Q: What does r2SCAN+rVV10 give for MnGa2 (Cmmm)?
A: The average volume per atom is 14.8 Å³/atom.

Q: What does r2SCAN give for SrYMn2O6 (Pmc21)?
A: The average volume per atom is 11.1 Å³/atom.

Q: What does r2SCAN+rVV10 give for Cs2Be2PtSe4 (Cmc21)?
A: The average volume per atom is 25.6 Å³/atom.

Task: estimate the PBEsol result for BaCaMnH7 (P-421m).
Answer: average volume per atom 10.7 Å³/atom

Task: estimate the PBE result for CaIr2B2 (Fddd).
Answer: average volume per atom 14.9 Å³/atom
In experiments on CaIr2B2 (Fddd), the volume is 14.59 Å³/atom (diffraction).

Task: estimate the r2SCAN+U+rVV10 result for FeThI5Br (P-1).
Answer: average volume per atom 42.1 Å³/atom

Task: estimate the r2SCAN+rVV10 result for ThOBr (P4/nmm).
Answer: average volume per atom 21.2 Å³/atom

Task: estimate the r2SCAN+rVV10 result for LaBi2 (I4/mmm).
Answer: average volume per atom 33.0 Å³/atom

Q: What does r2SCAN give for YFeCo2Ni2 (Cmmm)?
A: The average volume per atom is 13.8 Å³/atom.

Task: estimate the r2SCANh result for TlSr2TaO6 (I4/m).
Answer: average volume per atom 13.9 Å³/atom

Q: What does r2SCAN give for Rb2PdP2 (Cmcm)?
A: The average volume per atom is 29.0 Å³/atom.

Task: estimate the r2SCAN result for LiMg3Mn2H12 (P-4m2).
Answer: average volume per atom 7.7 Å³/atom

Task: estimate the r2SCAN result for Cs2LiAuI6 (I4/mmm).
Answer: average volume per atom 43.1 Å³/atom

Q: What does r2SCAN give for GdPdSb (P63mc)?
A: The average volume per atom is 22.9 Å³/atom.

Q: What does PBE give for LuSi2 (I41/amd)?
A: The average volume per atom is 18.6 Å³/atom.
In experiments on LuSi2 (P6/mmm), the volume is 16.44 Å³/atom (diffraction).

Q: What does r2SCAN give for Pb2HfGeO6 (Fm-3m)?
A: The average volume per atom is 12.5 Å³/atom.

Q: What does r2SCANh give for Y2H4Te (P-3m1)?
A: The average volume per atom is 13.8 Å³/atom.

Task: estimate the PBE result for KZn2Si2 (I4/mmm).
Answer: average volume per atom 19.8 Å³/atom

Q: What does PBE give for CrPdPt (P4/mmm)?
A: The average volume per atom is 14.7 Å³/atom.

Task: estimate the r2SCAN result for PdSe (P42/m).
Answer: average volume per atom 20.1 Å³/atom
In experiments on PdSe (P42/mbc), the volume is 19.50 Å³/atom (153 K, diffraction).

Q: What does r2SCAN give for SrLaCuCrO5 (C2/m)?
A: The average volume per atom is 12.7 Å³/atom.

Q: What does r2SCAN+U+rVV10 give for W2HI2Br3 (Ama2)?
A: The average volume per atom is 31.5 Å³/atom.

Task: estimate the r2SCAN result for Mn3Sn2Ge (P6/mmm).
Answer: average volume per atom 18.0 Å³/atom

Q: What does r2SCAN+rVV10 give for YAuSn (R3m)?
A: The average volume per atom is 23.9 Å³/atom.
In experiments on YAuSn (P63mc), the volume is 22.87 Å³/atom (diffraction).